Calculated properties

## cubic Y2O3 (space group Ia-3), -1.2% biaxial strain in the (001) plane
r²SCAN results
remark: doubtful
hole mass (harmonic mean over directions): 3.958 m_e

## C1 Si3 (space group P4̄m2, No. 115)
PBEsol results
energy of formation: 0.24 eV/atom

## B2 Ga1 N4 Sc1 (space group Cm, No. 8)
PBEsol results
density: 4.431 g/cm³
mean distance to the nearest neighbour: 1.681 Å
lattice constant a: 10.48 Å
lattice constant b: 2.925 Å
lattice constant c: 5.365 Å
β of the conventional cell: 118.8 °

## Fe1 Mn1 Ni6 (space group P4/mmm, No. 123), biaxially strained by +2.4% in the (110) plane
PBE results
density of states within about 0.2 eV of the Fermi level: 0.727 states/eV per atom
spin polarisation near the Fermi level: -43.45 %
largest spin moment on one atom: 3.341 μB
energy relative to the unstrained cell: 14.25 meV/atom
mean in-plane stress, positive in tension: 8.575 GPa

## Al1 C3 Hf5 Si1 (space group R3m, No. 160)
vdW-DF-C09 results
calculated band gap: 0.00 eV

## Cd6 Mg1 Se1 Te6 (space group Cm, No. 8)
r²SCAN results
calculated band gap: 1.26 eV

## calcite-type GaBO₃ (space group R3̄c, No. 167), biaxially strained by +3% in the (101̄0) plane
PBEsol results
energy relative to the unstrained cell: 16.47 meV/atom
mean in-plane stress, positive in tension: 9.614 GPa

## cubic SrTiO₃ (space group Pm3̄m, No. 221), biaxially strained by -3% in the (001) plane
PBE results
volume: 11.8 Å³/atom
expt.: unstrained SrTiO3 (Pm-3m): volume = 11.85 Å³/atom (diffraction)

## type-VIII clathrate Si, external pressure of 2 GPa
PBE0@PBE results
calculated band gap: 2.49 eV
expt.: Si (phase not stated) at ambient pressure: band gap = 1.12 eV (near room temperature)

## ordered HfS₁.₇₅Se₀.₂₅ (space group P3m1, No. 156), biaxially strained by -1.5% in the (0001) plane
revPBE results
hole mass (harmonic mean over directions): 0.335 m_e

## Al1 C2 Nb1 (space group P3m1, No. 156)
PBE results
remark: doubtful: it includes the strain energy of another functional's geometry
energy of formation: 0.03 eV/atom

## B2 CoFe (space group Pm-3m), -3% uniaxial strain along [110]
WC results
net moment: 2.24 μB/atom
expt.: unstrained CoFe (Pm-3m): saturation moment per atom = 2.42 μB (ordered alloy)

## Al1 In2 N4 Sc1 (space group P3m1, No. 156), using the In₂GaAlN₄ cell parameters
PBE results
mean distance to the nearest neighbour: 2.022 Å
mean distance from the Sc site to its 4 nearest neighbours: 2.059 Å

## ordered In₀.₅Al₀.₅Sb (space group P3m1, No. 156)
r²SCAN results
lattice constant a: 4.487 Å
lattice constant c: 7.402 Å
density: 4.958 g/cm³
mean distance to the nearest neighbour: 2.719 Å
shortest distance from Sb to its first shell of neighbours: 2.681 Å
longest distance from Sb to its first shell of neighbours: 2.839 Å

## rock-salt NaF (space group Fm3̄m, No. 225), biaxially strained by -2% in the (111) plane
PBE0@PBE results
calculated smallest direct gap: 9.150 eV
expt.: unstrained NaF (Fm-3m): band gap = 11.5 eV (approximate value)

## Ge1 S3 Se1 Sn1 (space group P1, No. 1), -1.5% uniaxial deformation along [001], cell otherwise fixed
PBEsol results
energy relative to the unstrained cell: 1.005 meV/atom
uniaxial stress, positive in tension: -0.669 GPa

## Ge1 S1 Se1 Sn1 (space group Pmc2₁, No. 26), biaxially strained by -2% in the (001) plane
rev-vdW-DF2 results
energy relative to the unstrained cell: 5.793 meV/atom
mean in-plane stress, positive in tension: -1.917 GPa

## Hf1 Nb1 O4 (space group P2₁, No. 4)
r²SCAN results
density of states within about 0.4 eV of the Fermi level: 0.462 states/eV per atom

## Hf2 S6 Zr1, ultrathin sheet, in-plane strain: -2%, biaxial
PBE results
ionization energy: 6.16 eV

## Hf1 O2, ultrathin sheet
r²SCAN results
ionization energy: 8.26 eV

## Mn1 Mo3 P4 (space group P6̄m2, No. 187)
PBE results
net moment: 0.08 μB/atom

## Al5 Cu1 Se8 (space group F4̄3m, No. 216)
optB88-vdW results
energy of formation: -0.87 eV/atom

## ordered PdSe₀.₇₅S₁.₂₅ (space group R3, No. 146), biaxially strained by -1.6% in the (0001) plane
PW91 results
calculated band gap: 0.00 eV

## Fe4 Ni1 (space group C2/m, No. 12)
r²SCAN results
remark: doubtful: it includes the strain energy of another functional's geometry
energy of formation: 0.04 eV/atom